Computed values

crystal & space group & case & method & remark & volume [Å³/atom] & measured \\
\hline
FePt & #51 & - & HSE06 & - & 14.3 & FePt (P4/mmm): volume 13.80 Å³/atom (diffraction) \\
MnFe5Co6 & Cmmm & - & SevenNet-0 (machine-learned potential) & doubtful: it relaxed to a cell whose proportions differ from the given one's by over 8% & 10.9 & - \\
Sr2OTe & P4/nmm & - & PBEsol & - & 26.5 & - \\
C18H10F3NO6S4 & P-1 & at 1 GPa & rVV10 & - & 10.8 & C18H10F3NO6S4 (P-1) at ambient pressure: volume 11.74 Å³/atom (300 K, diffraction) \\
In5AlGa2PAs7 & #6 & (100) plane strained biaxially by -3% & r2SCAN & - & 24.9 & - \\
Tm2PdPtP2 & #115 & - & PBEsol & - & 19.6 & - \\
Cd2Zn2Se3Te & #5 & (001) plane strained biaxially by -1% & PBEsol & - & 26.2 & - \\
ScZrP2 & #123 & - & MACE-MPA-0 (machine-learned potential) & - & 18.4 & - \\
MgTiN2 & #141 & - & TM & - & 9.7 & - \\
Hf3GeO & #63 & +1.2% uniaxial deformation along [100] & PET-OMAD-S (machine-learned potential) & - & 15.8 & - \\
La4BiAs2Te & #2 & - & r2SCAN & - & 32.5 & - \\
BiAsSe & Pnma & - & PBEsol & - & 25.1 & - \\
YPd & #63 & - & MACE-MPA-0 (machine-learned potential) & - & 22.9 & - \\
PbSnMgTe3 & #44 & (100) plane strained biaxially by +1% & HSE06 & - & 31.5 & - \\
Y2MnCuSi4 & #38 & - & PBEsol & - & 16.5 & - \\
PtAgF6 & #148 & pressure: 4 GPa & LDA & - & 11.7 & - \\
MgSn3S4 & #166 & - & SevenNet-l3i5 (machine-learned potential) & - & 23.1 & - \\
K2SnAs2 & #72 & - & PBEsol & - & 33.3 & - \\
ZrRuCoGa & #216 & - & PET-OMat-S (machine-learned potential) & - & 14.8 & - \\
SrMgO4 & C2 & +0.5% biaxial strain in the (100) plane & r2SCAN & - & 12.3 & - \\
Fe6Pd5Ni & #71 & - & MACE-MPA-0 (machine-learned potential) & - & 13.6 & - \\
FeAlSi2 & #63 & +1.5% uniaxial deformation along [001] & r2SCAN & - & 12.9 & - \\
delafossite CuAlO2 & #166 & +2% uniaxial deformation along [0001] & LDA & - & 9.8 & unstrained CuAlO2 (R-3m): volume 10.04 Å³/atom (diffraction) \\
Mg2Mn2S3Te & #160 & - & PET-OMat-S (machine-learned potential) & - & 25.1 & - \\